Computed values

Crystal, Space group, Case, Theory, Remark, Result, lab value
AgInSiS₄, I4̄, -, HSE06, -, calculated minimum vertical gap between the valence and conduction bands 3.29 eV; crystallographic density Dx 3.68 g cm⁻³; energy relative to competing phases 4 meV atom⁻¹, -
Li₂GeN₂, P2₁/c, -, HSE06, -, calculated bandgap energy 4.20 eV, -
Na₂Pb₂Ge₂O₇, P3̄, -, the RPA on formation and cohesion (on r2SCAN's orbitals), -, cohesive energy in the random-phase approximation 4.30 eV/atom; formation energy in the random phase approximation -1.77 eV/atom, -
La₂IrO₆, P2₁/c, -, r²SCAN, -, calculated minimum vertical gap between the valence and conduction bands 0.85 eV, -
FeCo4, I4/m, (121) surface, r²SCAN, -, surface energy γ 2.53 J m⁻², -
half-Heusler ScPtSb, -, -, HSE06, -, calculated bandgap energy 0.94 eV, -
Cu₅O₂(PO₄)₂, P1̄, -, r2SCAN+U, -, crystallographic density Dx 4.63 g cm⁻³; energy relative to competing phases 4 meV atom⁻¹, -
SrLaFeO₄, I4mm, (103) surface plane, r2SCAN+U, -, surface energy γ 1.22 J m⁻², -
zinc-blende copper monochloride, F4̄3m, -, r2SCAN+rVV10, -, crystallographic density Dx 4.36 g cm⁻³; energy relative to competing phases 54 meV atom⁻¹; crystal binding energy relative to isolated atoms 3.30 eV/atom, "density = 4.14 g/cm³ (nantokite, measured specific gravity), cohesive energy = 142.7 kcal/mol, or 3.094 eV per atom"
Zn₂TeS, Cm, -, the RPA on the volume (on r2SCAN's orbitals), -, RPA equilibrium volume 23.77 Å^3/atom, -
periclase (magnesium monoxide), -, -, the RPA on formation and cohesion (on r2SCAN's orbitals), -, cohesive energy in the random-phase approximation 4.99 eV/atom; formation energy in the random phase approximation -3.07 eV/atom, "cohesive energy = 5.14 eV per atom, formation enthalpy = -601.7 kJ/mol (298.15 K, coarse-grained)"
Ti₃AsN, Cmcm, (130) surface plane, r²SCAN, -, vacuum work function 3.80 eV, -
CuTaO₃, C2/m, -, derived from the RPA on the volume (on r2SCAN's orbitals), -, theoretical density from the RPA equilibrium volume 7.08 g cm⁻³, -
K₂ZnSiTe₄, I4̄2m, -, r²SCAN, -, incompressibility 21 GPa, -
diindium trisulfide, Imm2, -, r2SCAN+rVV10, -, calculated minimum vertical gap between the valence and conduction bands 1.25 eV, "In2S3 (β, I41/amd): smallest direct gap = 2.0 eV (300 K, optical)"
Sr₈Y₄CuW₃O₂₄, I4/mmm, -, r2SCAN+U+rVV10, -, crystallographic density Dx 6.00 g cm⁻³; energy relative to competing phases 85 meV atom⁻¹, -
GeMoO₄, I4₁md, -, r2SCAN0, -, net magnetic moment μ 0.33 μB/atom, -
1T-ZrS2, P-3m1, -, r²SCAN, -, formation energy per atom -1.79 eV/atom, formation enthalpy = -135.3 kcal/mol (298 K)
TlSr₂IrO₆, P1̄, -, r²SCAN, -, cell volume per atom 13.8 Å^3/atom, -
NiGaCrO₄, P4₁22, -, r2SCAN+U, -, maximum local moment m_max 2.43 Bohr magnetons; magnetization 0.00 T; ferromagnetic stabilization energy relative to the lowest competing magnetic order -8 meV per magnetic atom, -
MAB phase manganese aluminium boride, -, -, r²SCAN, -, maximum local moment m_max 2.39 Bohr magnetons; magnetization 0.00 T; absolute spin polarisation at the Fermi level 0.00 %; ferromagnetic stabilization energy relative to the lowest competing magnetic order -126 meV per magnetic atom, "ordered moment = 0.71 μB (for Mn, 1.6 K, neutron powder diffraction)"
Tl₄SI₂, Pbam, -, HSE06, -, calculated bandgap energy 1.58 eV, -
K₂LiInF₆, Fm3̄m, -, r²SCAN, -, crystallographic density Dx 3.77 g cm⁻³; energy relative to competing phases -11 meV atom⁻¹; crystal binding energy relative to isolated atoms 4.13 eV/atom, -
TaNbTc₂, Fm3̄m, (100) surface plane, r²SCAN, -, surface energy γ 3.23 J m⁻², -
TiV₅, P1̄, (010) surface plane, r²SCAN, -, surface energy γ 2.47 J m⁻², -
AgPt2Se3, P-3m1, -, derived from the RPA on the volume (on r2SCAN's orbitals), -, theoretical density from the RPA equilibrium volume 9.90 g cm⁻³, -
monoclinic palladium diselenide, -, -, r²SCAN, -, cell volume per atom 21.0 Å^3/atom, PdSe2 (Pbca): volume = 21.20 Å³/atom (diffraction)
magnesium hexafluorostannate, R3̄, -, r2SCAN+rVV10, -, net magnetic moment μ 0.00 μB/atom, -
Sc₁₂Co₆Sb, Im3̄, -, r²SCAN, the magnetic order is undecided, maximum local moment m_max 0.67 Bohr magnetons; magnetization 0.03 T; absolute spin polarisation at the Fermi level 56 %; ferromagnetic stabilization energy relative to the lowest competing magnetic order 2 meV per magnetic atom, -
HfAl₂, I4₁/amd, -, derived from VASP (r2SCAN) and from the RPA on formation and cohesion (on r2SCAN's orbitals), -, RPA–DFT formation energy discrepancy 0.036 eV/atom, -
cubic sodium wolframate, -, -, HSE06, -, calculated bandgap energy 6.76 eV, -
K₂Mg₃H₈, Cmmm, -, r2SCANh, -, cell volume per atom 12.2 Å^3/atom, -